DFT results

| Compound | Space group | System | experimental value | Theory | Volume [Å³/atom] |
|---|---|---|---|---|---|
| hexagonal ScBC | No. 187 | - | - | r²SCAN+rVV10 | 8.9 |
| Li2Co3O6 | C2/m | - | - | r²SCAN+U | 8.8 |
| Heusler SnMnNi2 | No. 225 | - | volume = 13.91 Å³/atom (diffraction) | DFT-r2SCAN | 13.6 |
| tetragonal BiPb2NaS4 | No. 129 | - | - | r²SCAN+rVV10 | 25.1 |
| trigonal Cd21Ba4Te5 | No. 150 | - | - | r²SCAN+rVV10 | 28.3 |
| tetragonal Pd2PaLaSi6 | No. 99 | - | - | DFT-r2SCAN | 17.8 |
| Cs4ZnGe3Cl12 | R3m | - | - | r²SCAN+rVV10 | 29.4 |
| rhombohedral BiTl3As2 | No. 160 | - | - | DFT-r2SCAN | 28.8 |
| monoclinic NaAsTe2 | No. 7 | - | - | r²SCAN+rVV10 | 30.1 |
| tetragonal HgCs2O2 | No. 139 | - | volume = 27.46 Å³/atom (diffraction) | DFT-r2SCAN | 28.4 |
| hexagonal IrSi3 | No. 194 | - | IrSi3 (P63mc): volume = 13.57 Å³/atom (diffraction) | DFT-r2SCAN | 15.0 |
| cubic PbBa3Se4 | No. 221 | - | - | r²SCAN+rVV10 | 34.3 |
| RaGaGeH | P3m1 | - | - | DFT-r2SCAN | 22.7 |
| tetragonal Mo2AlCsO8 | No. 81 | - | Mo2AlCsO8 (P-3m1): volume = 17.87 Å³/atom (diffraction) | DFT-r2SCAN | 24.0 |
| hexagonal CoDy2As2 | No. 194 | without spin polarization | - | DFT-r2SCAN | 20.4 |
| orthorhombic CdLaKAs2 | No. 36 | - | - | r²SCAN+rVV10 | 28.5 |
| cubic OsNiLi2H6 | No. 225 | - | - | DFT-r2SCAN | 7.5 |
| monoclinic Na3SbO4 | No. 13 | - | volume = 12.21 Å³/atom (diffraction) | DFT-r2SCAN | 12.1 |
| rhombohedral NaSbTe2 | No. 166 | - | - | DFT-PBEsol | 30.9 |
| hexagonal CuTb3GeO7 | No. 173 | - | - | r²SCANh | 12.1 |
| RbIO4 | I41/a | - | volume = 19.04 Å³/atom (diffraction) | DFT-r2SCAN | 19.1 |
| trigonal Sn4Sb5Te3 | No. 156 | without spin polarization | - | r²SCAN+rVV10 | 31.1 |
| HfPtZn | Cmcm | - | - | DFT-r2SCAN | 17.0 |
| NaVO3 | P21/m | - | NaVO3 (Cc): volume = 13.74 Å³/atom (diffraction) | DFT-r2SCAN | 14.4 |
| hexagonal PtCaGe | No. 194 | - | PtCaGe (Pnma): volume = 19.59 Å³/atom (diffraction) | DFT-PBEsol | 19.9 |
| monoclinic ThC2 | No. 15 | - | - | r²SCAN+rVV10 | 15.5 |
| orthorhombic Ga2Au3Rb | No. 62 | - | volume = 21.82 Å³/atom (293 K, diffraction) | DFT-r2SCAN | 22.2 |
| cubic BiNa2K | No. 225 | - | - | r²SCAN+rVV10 | 29.8 |
| hexagonal Sc2AsSe | No. 194 | - | - | DFT-r2SCAN | 20.6 |
| triclinic Na2Te4O9 | No. 2 | - | Na2Te4O9 (Pccn): volume = 15.48 Å³/atom (298 K, diffraction) | DFT-r2SCAN | 15.6 |
| orthorhombic Pt2MgLi | No. 44 | - | - | DFT-r2SCAN | 14.8 |
| Ni2CoTeO6 | R3 | - | - | r²SCAN+U | 10.6 |